First-principles data

We ran PBE+U on CsCoHfF7 [Cmcm] and found that its lattice constant a is 6.542 Å, its lattice constant b is 11.28 Å and its lattice constant c is 8.394 Å.
When tetragonal MnCaF₄ [I4/mcm] is calculated with SevenNet-l3i5 (machine-learned potential), the volume is 13.3 Å³ per atom.
We ran rVV10 on hexagonal AlHf₂Be₂Sb [P6̄m2] ((0001) plane strained biaxially by +1.6%, remaining dimensions unchanged) and found that its theoretical band gap is 0.00 eV.
When TiAu (orthorhombic Pmma) is measured, the ordered moment is 0.15 μB (for Ti, neutron diffraction). When B2 TiAu [Pm-3m] is calculated with PW91, the density of states within about 0.2 eV of the Fermi level is 1.144 states/eV per atom, the mean Fermi velocity is 2.726 10⁵ m/s, the spin polarisation near the Fermi level is 25.20 % and the largest spin moment on one atom is 0.630 μB.
When AlSbO4 [C2221] (at 1.5 GPa) is calculated with r²SCAN+D3(BJ), the theoretical smallest direct gap is 3.171 eV.
When tetragonal Na₂Mg₃P₂S [P4/mmm] (biaxially strained by -1.6% in the (001) plane) is calculated with PBEsol, the strain normal to the (001) plane is 0.644 %.
When trigonal TiSiC₂ [P3m1] (-0.8% strain applied along the [11̄00] axis) is calculated with PBE, the lattice constant a is 3.194 Å, the lattice constant c is 10.62 Å, the density is 3.521 g/cm³, the mean distance to the nearest neighbour is 1.938 Å, the shortest distance from Ti to its first shell of neighbours is 1.988 Å and the longest distance from Ti to its first shell of neighbours is 2.097 Å.
We ran r2SCAN on LaIn2SiGe [I4mm] and found that its density of states within about 0.2 eV of the Fermi level is 0.522 states/eV per atom.
When ReMoO6 [P4212] is calculated with PBEsol, the formation energy is -1.82 eV per atom.
We ran PBE on Cd4Al6O12S [I-43m] and found that its mean electron effective mass is 0.38 electron masses.
We ran LAK on monoclinic PtZrP₂Cl₂ [Pm] (remark: doubtful: the k-points may have missed a band edge, or a crossing of bands) and found that its mean electron effective mass is 0.30 electron masses.
We ran PBEsol on Pb3ZrTi2O9 [Pmm2] (+1% biaxial strain in the (001) plane, other dimensions held) (remark: doubtful) and found that its mean electron effective mass is 1.10 electron masses.
When monoclinic Sn₂Mo₂S₅Se₃ [Cm] is calculated with PET-OMat-S (machine-learned potential) (remark: doubtful: it includes the strain energy of another functional's geometry), the formation energy is -0.35 eV per atom.
When orthorhombic SnSiGe₂ [Fmm2] is calculated with PBEsol, the longest distance from Si to its first shell of neighbours is 2.563 Å.
We ran PBE on orthorhombic SnHfO₄ [Cmmm] and found that its mean electron effective mass is 0.33 electron masses.
When half-Heusler lanthanum platinum bismuthide is calculated with LAK, the formation energy is -1.14 eV per atom.
As measured, ScN (Fm-3m) has a volume of 11.39 Å³/atom (diffraction). When h-ScN [P63/mmc] is calculated with PET-OMat-S+D3(BJ) (machine-learned potential), the volume is 13.3 Å³ per atom.
As measured, unstrained SiC (24-layer polytype, R3m) has a volume of 10.37 Å³/atom (diffraction). When 24R-silicon carbide (biaxially strained by +1.2% in the (0001) plane) is calculated with PBE, the volume is 10.7 Å³ per atom.
When trigonal InZnNiAs [P3m1] is calculated with PBE, the density of states within about 0.2 eV of the Fermi level is 0.437 states/eV per atom and the mean Fermi velocity is 6.580 10⁵ m/s.
When rhombohedral VInC₂ [R3m] is calculated with PET-MAD-S 1.6 (machine-learned potential), the shear modulus (Hill average) is 44.59 GPa, the Young's modulus (Hill average) is 121.3 GPa, the elastic constant C11 is 229.5 GPa, the elastic constant C12 is 124.6 GPa, the elastic constant C13 is 93.62 GPa and the elastic constant C33 is 221.8 GPa.
In the lab, unstrained SiO2 (P3221) shows a volume of 12.54 Å³/atom (diffraction). When SiO2 [C2] (-1% biaxial strain in the (001) plane) is calculated with PET-OMAD-S (machine-learned potential), the volume is 17.0 Å³ per atom.
We ran PW91 on trigonal Sn₂AuRh [P3̄m1] and found that its density of states within about 0.2 eV of the Fermi level is 0.474 states/eV per atom and its mean Fermi velocity is 7.751 10⁵ m/s.
We ran PET-OMAD-S (machine-learned potential) on tetragonal Ti₂Ge₂SeS [P4mm] and found that its shear modulus (Hill average) is 70.24 GPa, its Young's modulus (Hill average) is 175.5 GPa, its elastic constant C11 is 201.5 GPa, its elastic constant C12 is 93.92 GPa, its elastic constant C13 is 64.44 GPa and its elastic constant C33 is 202.2 GPa.
When unstrained AlAs (zincblende, F-43m) is measured, the static permittivity is 10.1 (298 K). When aluminum arsenide (biaxially strained by -3% in the (001) plane) is calculated with PBE, the static dielectric constant is 11.4.
When Ti3WSi8 [Amm2] is calculated with PET-OMAD-S (machine-learned potential), the shear modulus (Hill average) is 88.47 GPa and the Young's modulus (Hill average) is 220.9 GPa.
When cubic CTiO₄ [F4̄3m] is calculated with AM05 (remark: doubtful), the hole mass (harmonic mean over directions) is 1.550 m_e.
When orthorhombic AlBP₂ [Pmm2] is calculated with optB86b-vdW, the mean electron effective mass is 0.44 electron masses.
We ran PBEsol on a sheet of WTeO₆ and found that its lattice constant a is 3.764 Å, its lattice constant b is 3.764 Å, its mean distance to the nearest neighbour is 1.846 Å and its height between the outermost atoms is 6.473 Å.
We ran PBEsol on orthorhombic TiHfSr₂O₆ [Pmm2] and found that its volume is 13.0 Å³ per atom.
When monoclinic Sn₃GeO₈ [C2/m] (-4.5% strain applied along the [100] axis) is calculated with PBE, the mean electron effective mass is 0.18 electron masses.
In the lab, AgMg (Pm-3m) shows a = 3.31 Å (β', powder, 295 K, slightly Ag-rich, 17.34 wt% Mg, X-ray diffraction) and a density of 6.05 g/cm³ (beta', single crystal, 250 K). When B2 AgMg [Pm3̄m] is calculated with PBEsol, the lattice constant a is 3.283 Å, the density is 6.203 g/cm³, the mean distance to the nearest neighbour is 2.843 Å, the shortest distance from Ag to its first shell of neighbours is 2.843 Å and the longest distance from Ag to its first shell of neighbours is 2.843 Å.
We ran r2SCAN on hexagonal Mo₃NbSe₈ [P6̄m2] (constrained to the NbMo₃S₈ lattice) (remark: doubtful) and found that its density of states within about 0.4 eV of the Fermi level is 0.218 states/eV per atom.